r²SCAN+D3(BJ)-ATM run on 2H-copper aluminum dioxide, -3.6% biaxial strain in the (11-20) plane (remark: without LO-TO splitting) finished: maximum zone-center phonon frequency (no LO-TO splitting) = 926 cm-1; vs observed: unstrained CuAlO2 (delafossite, R-3m): highest zone-centre phonon 767 cm⁻¹ (powder, Raman spectroscopy)
DFT-PBEsol run on tetragonal Si₅CGe₄ (I4̄m2), +1.2% shear strain between [110] and [001] (remark: without LO-TO splitting) finished: maximum zone-center phonon frequency (no LO-TO splitting) = 517 cm-1
DFT-r2SCAN run on orthorhombic TaNbGe (Fmmm), -2% uniaxial strain along [001] (remark: without LO-TO splitting) finished: maximum zone-center phonon frequency (no LO-TO splitting) = 314 cm-1
rVV10 run on Nb2Se3Te (P-6m2) (remark: without LO-TO splitting) finished: maximum zone-center phonon frequency (no LO-TO splitting) = 272 cm-1
DFT-r2SCAN run on rhombohedral strontium carbonate (R3m), +1.5% uniaxial strain along [0001] (remark: without LO-TO splitting) finished: maximum zone-center phonon frequency (no LO-TO splitting) = 1437 cm-1; vs observed: unstrained SrCO3 (Pnma): highest zone-centre phonon 1546 cm⁻¹ (298 K, Raman spectroscopy)
DFT-PBEsol run on monoclinic BiGaO₃ (Cm) (remark: without LO-TO splitting) finished: maximum zone-center phonon frequency (no LO-TO splitting) = 631 cm-1
PET-OMat-S (machine-learned potential) run on tetragonal ordered Mg₀.₂₅Hg₀.₅Zn₀.₂₅Te (P4̄m2), on the lattice of CdHg2ZnTe4 (remark: without LO-TO splitting) finished: maximum zone-center phonon frequency (no LO-TO splitting) = 254 cm-1
DFT-PBEsol run on rhombohedral Ba₂CoGa (R3m), +1% uniaxial strain along [11-20], other dimensions held (remark: without LO-TO splitting) finished: maximum zone-center phonon frequency (no LO-TO splitting) = 195 cm-1
PET-OMat-S (machine-learned potential) run on monoclinic ordered In₀.₅Al₀.₅BP₂ (Pm) (remark: without LO-TO splitting) finished: maximum zone-center phonon frequency (no LO-TO splitting) = 708 cm-1
DFT-r2SCAN run on PtRh3 (Cmmm) (remark: without LO-TO splitting) finished: maximum zone-center phonon frequency (no LO-TO splitting) = 236 cm-1
DFT-r2SCAN run on tetragonal FeIn₃ (P4₂/mnm) (remark: without LO-TO splitting) finished: maximum zone-center phonon frequency (no LO-TO splitting) = 263 cm-1
PET-OMat-S (machine-learned potential) run on tetragonal Cu₂OSe (I4̄2d) (remark: without LO-TO splitting) finished: maximum zone-center phonon frequency (no LO-TO splitting) = 441 cm-1